Calculated properties

Compound  Space group  Functional  Remark  Volume [Å³/atom]  experimental value
ordered In$_{0.8}$Ga$_{0.2}$Te$_{0.6}$Se$_{0.4}$  R$\bar{3}$m  GGA-PBEsol  -  26  -
ZnTe  P6$_4$22  GGA-PBEsol  -  25  ZnTe (F-43m): volume = 28.22 Å³/atom (diffraction)
Cs2Au2I5Br  Fmm2  r²SCAN  -  41  -
ScFe6Ge4  R-3m  PET-OMat-S (machine-learned potential)  not the ground state  13  -
ordered Mn$_3$Si$_{0.75}$Ge$_{0.25}$  Pm$\bar{3}$m  HSE  doubtful: the run may have ended in a false, metastable or unconverged electronic or spin state  11  -
YTaN$_2$O  Pnma  r2SCAN+D3(BJ)-ATM  -  12  -
ZrW2  P63/mmc  r²SCAN  -  19  ZrW2 (Fd-3m): volume = 18.36 Å³/atom (diffraction)
ordered AlP$_{0.4}$As$_{0.2}$Sb$_{0.4}$  Imm2  r²SCAN  -  24  -